- Mo2C (space group Pbcn): PBE computed VBM–CBM gap 0.00 eV; vs measured: band gap 0 eV (a metal, no gap)
- TaNbRu2 (space group P4/mmm): r2SCAN electronic density of states near the Fermi level (within about 0.2 eV) 0.806 states/eV per atom, avg. Fermi velocity v_F 4.212 10⁵ m/s
- RuRhAl2 (space group P4/mmm): PW91 (remark: doubtful) electronic density of states near the Fermi level (within about 0.4 eV) 0.391 states/eV per atom
- low quartz (SiO2), (10-10) surface, d_slab = 7.1 Å: PBE+D3(BJ) (remark: doubtful: the cell's symmetry or starting geometry may have kept it from a lower structure) electron affinity 5.25 eV; vs measured: SiO2 (amorphous): electron affinity 0.9 eV (300 K, approximate)